| compound | space group | system | functional | remark | result | expt. |
|---|---|---|---|---|---|---|
| magnesium cadmium zinc sulfide (Mg<sub>2</sub>CdZnS<sub>4</sub>) | #8 | - | DFT-LDA | - | calculated band gap 2.22 eV | - |
| In4Al2P3As3 | P3m1 | - | PBEsol0 | - | calculated band gap 1.76 eV | - |
| Ge2C | P3m1 | - | r2SCAN meta-GGA | - | average volume per atom 15.1 Å3/atom | - |
| tantalum chromium nitride (TaCrN<sub>2</sub>) | #156 | - | DFT (PBE) | - | a-axis lattice constant 3.149 Å; c-axis length 5.502 Å; mass density 9.168 g/cm³; mean NN distance 1.930 Å | - |
| lead germanide (PbGe<sub>3</sub>) | #156 | - | DFT (PBEsol) | - | wavenumber of the lowest-lying optical phonon at the Brillouin zone centre (negative if imaginary) 25.81 cm-1 | - |
| potassium sodium chloride (KNa<sub>2</sub>Cl<sub>3</sub>) | #71 | uniaxial strain ε = +2% along [100] | AM05 | - | strain energy 0.915 meV atom⁻¹; longitudinal stress in uniaxial tension (+) or compression (−) 0.553 GPa | - |
| Si | Pm-3m | - | DFT (PBE) | - | electronic DOS in a window of about ±0.2 eV centered on the Fermi energy 0.432 states/eV per atom; Fermi velocity averaged over the Fermi surface 13.08 10⁵ m/s | - |
| vanadium platinum telluride (VPtTe<sub>4</sub>) | #10 | -3% biaxial (001) strain at constant perpendicular cell length | DFT (PBE) | - | electronic DOS in a window of about ±0.2 eV centered on the Fermi energy 0.502 states/eV per atom; spin polarization ratio near the Fermi energy 38.16 %; highest spin moment of any atom 2.007 μB | - |
| scandium gallium nitride (ScGaN<sub>2</sub>) | #74 | - | DFT (PBEsol) | - | energy relative to the ordered R-3m structure 27.21 meV atom⁻¹ | - |
| B-Nb<sub>2</sub>O<sub>5</sub> | - | - | DFT (PBE) | doubtful | mean NN distance 1.864 Å | - |
| Sn3PbO4 | - | sheet, +0.8% uniaxial strain in its plane, at right angles to a shortest lattice vector | DFT (PBE) | doubtful | ionisation energy 5.37 eV | - |
| Zn4TeSe3 | P-43m | - | PBEsol+D3 | - | calculated band gap 0.88 eV | - |
| ZrSiO<sub>4</sub> | #65 | at p = 6 GPa | MACE-MPA-0 (machine-learned potential) | - | average volume per atom 10.3 Å3/atom | ZrSiO4 (I41/amd) at ambient pressure: volume 10.90 Å³/atom (diffraction) |
| cadmium zinc oxide (CdZn<sub>3</sub>O<sub>4</sub>) | #38 | +1% equibiaxial strain in (001) | DFT (PBE) | - | average volume per atom 13.5 Å3/atom | - |
| W<sub>3</sub>MoSe<sub>7</sub>Te | #156 | uniaxial strain ε = +1% along [1-100] | PBE0@PBE | - | calculated band gap 1.83 eV | - |
| Mo-Co-Cu compound MoCoCu<sub>2</sub> | #38 | - | DFT (PBE) | - | net spin moment 0.11 μB/atom | - |